(110) SnZnBa2 surface (Fm-3m), 5.8 Å thick; DFT (LDA) (remark: doubtful: it includes the strain energy of another functional's geometry); surface energy 0.55 J/m2
MnMgGe (P4/nmm); r2SCAN+rVV10; density of states within about 0.2 eV of the Fermi level 0.498 states/eV per atom; spin polarisation near the Fermi level -16.47 %; largest spin moment on one atom 2.661 μB [experiment: ordered moment = 3.3 μB (powder, for Mn, 2 K, neutron diffraction)]
(11-20) KClF2 surface (R-3m), 8.6 Å thick; SCAN+rVV10; ionization potential 6.73 eV
MnFePtAl3 (I4/mmm); DFT-PBEsol; magnetic moment 0.30 μB/atom
titanium monosulphide (TiS) (I4_1md), (110)-oriented surface, 11.3 Å thick; WC; ionization potential 3.03 eV
Zn3PdPt2Zr3 (P31m), neutral interstitial nitrogen atom, supercell size: 27 atoms; r2SCAN+SOC; density of states within about 0.4 eV of the Fermi level 0.537 states/eV per atom
La6SbTe3S2 (C2/m); r2SCAN+SOC; density of states within about 0.4 eV of the Fermi level 0.517 states/eV per atom
(110) AlNiGe surface (F-43m), 9.9 Å thick; HSEsol; work function 4.77 eV
MnCo2Sn (Fm-3m), Ga substituting for Co, 6.25% Ga; TM; density of states within about 0.4 eV of the Fermi level 0.409 states/eV per atom; spin polarisation near the Fermi level 45.24 %; net spin moment of the cell 40.06 μB; largest spin moment on one atom 3.229 μB
Ga2Ge2O7 (C2/c); SevenNet-l3i5 (machine-learned potential); bulk modulus 91 GPa
(001) PdYMg2 surface (Cmcm), 4.1 Å thick; DFT-PBEsol; work function 3.07 eV
Cd2Mg2SeTe3 (Amm2); DFT-HSE06; calculated band gap 2.02 eV